Simulation summary

At the PBE+D3(BJ) level, In2Ga2Se3Te [P3m1] shows a calculated smallest direct gap of 0.236 eV.

According to PET-OMat-S (machine-learned potential), RuNi3Si2 [P-3m1, trigonal] has a volume of 11.5 Å³ per atom.

At the GGA-PBE level, CoFe7N2 [P4/mmm, tetragonal] shows an energy of formation of -0.03 eV per atom.

At the GGA-PBEsol level, rock-salt SnS [Fm-3m, cubic] shows a shear modulus (Hill average) of 33.42 GPa, a Young's modulus (Hill average) of 84.96 GPa, a Poisson's ratio (Hill average) of 0.271, a longitudinal speed of sound in a polycrystal of 4.484 km/s, a transverse speed of sound in a polycrystal of 2.513 km/s and an elastic Debye temperature of 290.1 K. Measurements on SnS (Pnma) find a shear modulus of 23.11 GPa (polycrystal, 97% dense, ultrasonic speeds), a Young's modulus of 39.6 GPa (ultrasonic pulse echo), a Poisson's ratio of 0.251 (polycrystal, 97% dense, ultrasonic longitudinal and transverse speeds), a longitudinal speed of sound of 3715 m/s (ultrasonic pulse echo), a transverse speed of sound of 1701 m/s (ultrasonic pulse echo) and a Debye temperature of 198 K (from elastic constants, ultrasonic pulse echo).